Calculated properties

Compound; Space group; Case; Method; Result; observed
HfSnO4; Pnc2, no. 30; -; DFT-PBEsol; volume 12.0 Å³/atom; -
CsMgAgSe2; Cmme, no. 67; -; DFT-PBEsol; "lowest optical phonon at the zone centre (negative if imaginary) 21.46 cm⁻¹; mean electronic relative permittivity 5.168; long-wavelength refractive index (mean over directions) 2.273"; -
orthorhombic copper germanium selenide; -; -0.5% biaxial strain in the (010) plane; DFT-PBEsol; volume 21.0 Å³/atom; unstrained Cu2GeSe3 (Cc): volume 21.48 Å³/atom (293 K, diffraction)
TlScTe2; R3m; -; r²SCAN+rVV10; volume 31.5 Å³/atom; -